CNbSY in R3m, pressurized to 3 GPa; r2SCAN meta-GGA; change in volume -1.891 %
senarmontite (antimony sesquioxide); r²SCAN+D3(BJ); calculated band gap 3.40 eV [experiment: band gap = 4.2 eV (senarmontite)]
Ni₂SiV in Pmm2; PET-OMat-S (machine-learned potential); energy of formation -0.31 eV per atom
AlInO₃ in Cm; SCAN (remark: doubtful); hole mass (harmonic mean over directions) 2.743 m_e
HfMo4CN4 in Imm2; PET-MAD-S 1.6 (machine-learned potential); energy of formation -0.56 eV per atom
SeTeW in P3̄m1; rev-vdW-DF2; calculated smallest direct gap 1.297 eV
Hf₂O₁₀Zr₃ in C2/m, under +4.5% shear between [001] and [010]; r2SCAN meta-GGA (remark: doubtful); hole mass (harmonic mean over directions) 0.713 m_e
titanium monosilicide in Cmmm, -2% uniaxial strain parallel to [100]; rSCAN; density of states within about 0.2 eV of the Fermi level 0.547 states/eV per atom
GeSbScSe₂Te₂ in I4̄m2, -2.4% uniaxial strain parallel to [001]; SevenNet-0 (machine-learned potential); volume 28.2 Å³ per atom
iridium, pressurized to 5 GPa; MS2; volume 13.8 Å³ per atom [experiment: Ir (Fm-3m) at ambient pressure: volume = 14.15 Å³/atom (diffraction)]
Hg₄Ni in Im3̄m, pressurized to 6 GPa; DFT-LDA (remark: without LO-TO splitting); top optical phonon 268 cm⁻¹
DyFeGe in Pnma; DFT (PBE); energy of formation -0.51 eV per atom
FeRuV₂ in P4/mmm, -0.8% (100) biaxial strain; DFT (PBEsol); net moment 0.30 μB per atom
TaMnB4 in R3m, -1% biaxial strain in the (0001) plane; DFT (PBEsol); strain normal to the (0001) plane 0.539 %
O₈Pb₃Ta₂ in C2; DFT (PBEsol); energy of formation -2.06 eV per atom
CdS in P-6m2; DFT (PBE) (remark: doubtful: it includes the strain energy of another functional's geometry); energy relative to the wurtzite structure 331.4 meV/atom
rubidium bromide in Pm3̄m, (001) biaxial strain, ε∥ = +2%, ε⊥ = 0; DFT-LDA (remark: without LO-TO splitting); top optical phonon 79 cm⁻¹ [experiment: RbBr (Fm-3m): highest zone-centre phonon = 88 cm⁻¹ (film, far-infrared transmission)]
Ag2In2SSe3 in C2, -0.75% uniaxial strain along [100]; DFT (PBE); energy relative to the unstrained cell 0.155 meV/atom; uniaxial stress, positive in tension -0.212 GPa
C₂HfSi in P6₃mc; DFT (PBE); energy of formation -0.05 eV per atom
FPW in P6̄m2; r²SCAN+rVV10; density of states within about 0.2 eV of the Fermi level 0.845 states/eV per atom
Y2In3AlN6 in Cm; r2SCAN meta-GGA; density 6.819 g/cm³; mean distance to the nearest neighbour 2.182 Å; lattice constant a 14.04 Å; lattice constant b 3.347 Å; lattice constant c 6.761 Å; β of the conventional cell 104.0 °
rhombohedral barium metatitanate in R3m, -4.5% axial strain along [0001] at fixed cross-section; GW (G₀W₀@PBEsol); calculated smallest direct gap 3.364 eV [experiment: unstrained BaTiO3 (P4mm): smallest direct gap = 3.05 eV (298 K, optical absorption)]
Nb₂O₁₀Zr₃ in R3̄m, pressurized to 2 GPa; MACE-MPA-0 (machine-learned potential); volume 11.0 Å³ per atom
CdS₃SeZn₃ in R3m, (0001) biaxial strain, ε∥ = +3%, ε⊥ = 0; HSE06@PBE; calculated band gap 2.22 eV